At the r²SCAN+D3(BJ) level, C4H4O2 [P-1] (at 2 GPa) shows a cell volume per atom of 8.7 Å³ per atom. In the lab, C4H4O2 (P-1) at ambient pressure shows a volume of 10.66 Å³/atom (190 K, diffraction).
At the PBEsol level, Ni₃TiSiGe [P6̄m2] (4 GPa) shows a cell volume per atom of 12.0 Å³ per atom.